We ran r2SCAN on YSc₄GaN₆ (P3̄m1, trigonal) and found that its formation energy from the elements is -1.8 eV per atom. We ran DD-RSH-CAM on Sr2SnO4 (Pbam) and found that its theoretical electronic band gap is 5.6 eV. Experiment gives Sr2SnO4 (Cmce) an optical gap of 4.6 eV (roughly, at an unstated temperature, by optical absorption).